Calculated properties

Calculations on alpha-CsSnI3 with PET-OMat-S (machine-learned potential) yield a volume per atom of 50.0 Å³/atom. In the lab, CsSnI3 (Pnma) shows a volume of 43.59 Å³/atom (300 K, diffraction). With GGA-PBEsol, we obtain for Sr3ZrSn2O9 (space group Cmmm, No. 65) ((010) in-plane biaxial strain of -1%) a volume per atom of 13.5 Å³/atom. With GGA-PBEsol, we obtain for Fe6AlAsN2 (space group I-42m, No. 121) a volume per atom of 10.0 Å³/atom. Calculations on CsCNSe (space group Pnma, No. 62) with GGA-PBEsol yield a volume per atom of 27.1 Å³/atom. Calculations on HfTaO4 (space group P21/c, No. 14) with MACE-MPA-0 (machine-learned potential) yield a volume per atom of 12.3 Å³/atom. With GGA-PBE, we obtain for ordered K0.6Na0.4Cl (space group Immm, No. 71) (+1% uniaxial deformation along [010]) a volume per atom of 29.1 Å³/atom. With EAM (force field), we obtain for CoNiAl2 (space group P4/mmm) (+2% biaxial strain in the (001) plane) a volume per atom of 11.8 Å³/atom. With GGA-PBEsol, we obtain for In3GaAsSb3 (space group Pmm2, No. 25) (+0.8% uniaxial deformation along [010]) a volume per atom of 31.6 Å³/atom. With GGA-PBE, we obtain for hcp Pd (space group P63/mmc) a volume per atom of 15.4 Å³/atom. As measured, Pd (Fm-3m) has a volume of 14.71 Å³/atom (diffraction). Calculations on CdIn2Se2Te2 (space group Ama2, No. 40) with GGA-PBE yield a volume per atom of 34.0 Å³/atom. Calculations on Hf2W2AlC3 (space group P-3m1, No. 164) ((0001) in-plane biaxial strain of +1.5%) with r²SCAN yield a volume per atom of 13.5 Å³/atom. Calculations on ordered Ge0.5Si0.5O2 (space group Cmmm, No. 65) ((001) in-plane biaxial strain of +3%) with GGA-PBE yield a volume per atom of 9.3 Å³/atom. Calculations on VAsO5 (space group Pmn21, No. 31) with PET-OMat-S+D3(BJ) (machine-learned potential) yield a volume per atom of 13.2 Å³/atom. Experimentally, VAsO5 (P21/c) has a volume of 11.92 Å³/atom (298 K, diffraction). Calculations on Cu3Zn2Al (space group P4/mmm, No. 123) with GGA-PBE yield a volume per atom of 13.0 Å³/atom. With GGA-PBEsol, we obtain for CaMg2 (space group P63/mmc, No. 194) a volume per atom of 27.6 Å³/atom. Experiment gives CaMg2 (P63/mmc) a volume of 28.62 Å³/atom (diffraction). Calculations on fluorite-type Al2Cu (space group Fm-3m, No. 225) (I4/mmm starting geometry) with EAM (force field) yield a volume per atom of 17.0 Å³/atom. When Al2Cu (I4/mcm) is measured, the volume is 14.96 Å³/atom (diffraction). Calculations on TaTiRe2 (space group P2/m, No. 10) with GGA-PBEsol yield a volume per atom of 15.4 Å³/atom. With PBE+U, we obtain for GdMn6Sn6 (space group P6/mmm, No. 191) a volume per atom of 17.9 Å³/atom. Calculations on InAl2As2Sb (space group P3m1, No. 156) with GGA-PBE yield a volume per atom of 27.5 Å³/atom. Calculations on Mg2Mn2N (space group P4/mmm) (+1.5% uniaxial strain along [100]) with GGA-PBE (remark: not the ground state) yield a volume per atom of 14.0 Å³/atom. Calculations on InAl4P2As3 (space group R3m, No. 160) (+1% uniaxial deformation along [0001]) with PET-OMAD-S (machine-learned potential) yield a volume per atom of 23.0 Å³/atom. Calculations on IrCo2Ni (space group P4/mmm, No. 123) (at p = 8 GPa) with MACE-MPA-0 (machine-learned potential) yield a volume per atom of 11.7 Å³/atom. With GGA-PBE, we obtain for Ba3PbS4 (space group Pm-3m, No. 221) a volume per atom of 31.7 Å³/atom. With MS2, we obtain for antifluorite Na2Se (+1% uniaxial deformation along [001]) a volume per atom of 25.9 Å³/atom. When unstrained Na2Se (Fm-3m) is measured, the volume is 26.31 Å³/atom (diffraction).